Computed values

We ran DFT-r2SCAN on tetragonal Al1 C1 Fe2 Ru1 (P4/mmm, no. 123) (remark: doubtful) and found that its formation energy is -0.06 eV per atom.

When triclinic C7H3ClN2O2 (P-1, no. 2) (ε_[010] = -0.8%, uniaxial) is calculated with HSE06+D3, the lattice constant a is 7.231 Å, the lattice constant b is 7.630 Å, the lattice constant c is 7.714 Å, the density is 1.602 g/cm³, the mean distance to the nearest neighbour is 1.222 Å and the shortest distance from O to its first shell of neighbours is 1.220 Å. Experimentally, C7H3ClN2O2 (P-1) has a = 7.226, b = 7.761, c = 7.797 Å (single crystal, 294 K, single-crystal X-ray diffraction, on the paper's own axes).

We ran HSE06+D3 on body-centered cubic argon and found that its density is 1.542 g/cm³, its mean distance to the nearest neighbour is 3.823 Å, its lattice constant a is 4.415 Å and its shortest distance from Ar to another atom is 3.823 Å. In the lab, Ar (fcc, Fm-3m) shows a density of 1.771 g/cm³ (0 K).

When hexagonal Au1 Ni3 Sn2 (P63/mmc, no. 194) (biaxially strained by +1.5% in the (0001) plane, cell otherwise fixed) is calculated with DFT-r2SCAN, the mean distance to the nearest neighbour is 2.612 Å, the shortest distance from Ni to its first shell of neighbours is 2.589 Å and the longest distance from Ni to its first shell of neighbours is 2.657 Å.

When trigonal Nb2 Pt2 Se5 Te3 (P3m1, no. 156) (at the lattice parameters of Ti2Pt2Se5Te3) is calculated with rev-vdW-DF2, the computed band gap is 0.00 eV.

We ran DFT (LDA) on cubic Au2 Ga1 Mg1 (Fm-3m, no. 225) (biaxially strained by +1.6% in the (001) plane) and found that its density of states within about 0.2 eV of the Fermi level is 0.300 states/eV per atom and its mean Fermi velocity is 10.20 10⁵ m/s.

When low-temperature orthorhombic lanthanum copper oxide (ε_[010] = -1.5%, uniaxial) is calculated with PET-MAD-S 1.6 (machine-learned potential), the energy relative to the unstrained cell is 1.609 meV/atom and the uniaxial stress, positive in tension is -2.450 GPa.

When hexagonal As1 Ba2 Bi1 Li2 (P-6m2, no. 187) is calculated with DFT-r2SCAN, the volume is 30.4 Å³ per atom.

We ran DFT-HSE06 on trigonal Be1 Cd5 S5 Te1 (P3m1, no. 156) and found that its computed band gap is 0.75 eV.

We ran HSEsol on monoclinic Ag2 Co2 Rh3 (Cm, no. 8) (at the lattice parameters of Co2Ag2Cu3) and found that its density of states within about 0.2 eV of the Fermi level is 0.413 states/eV per atom, its spin polarisation near the Fermi level is -38.74 % and its largest spin moment on one atom is 2.299 μB.

We ran DFT-PBEsol on trigonal Co3 Ge1 Zn2 (P-3m1, no. 164) and found that its density of states within about 0.2 eV of the Fermi level is 0.415 states/eV per atom.

We ran DFT-r2SCAN on tetragonal LuNbO4 (lutetium orthoniobate) (I41/a, no. 88) (at the lattice parameters of LuBiO4) and found that its computed band gap is 4.16 eV.

When orthorhombic Al1 Ir6 Zn5 (Immm, no. 71) (ε_[100] = +1%, uniaxial) is calculated with r2SCAN+D3(BJ)-ATM, the density of states within about 0.4 eV of the Fermi level is 0.655 states/eV per atom, the energy relative to the unstrained cell is 1.196 meV/atom and the uniaxial stress, positive in tension is 2.890 GPa.

We ran DFT-HSE06 on trigonal Er1 O8 Rb3 V2 (P-3m1, no. 164) (biaxially strained by -1.2% in the (11-20) plane) (remark: not the ground state) and found that its computed band gap is 4.98 eV.

When orthorhombic Mn1 Pd7 (Cmmm, no. 65) is calculated with WC, the computed band gap is 0.00 eV.

When rhombohedral Hf2 N2 Zr1 (R3m, no. 160) is calculated with DFT (LDA), the computed band gap is 0.00 eV.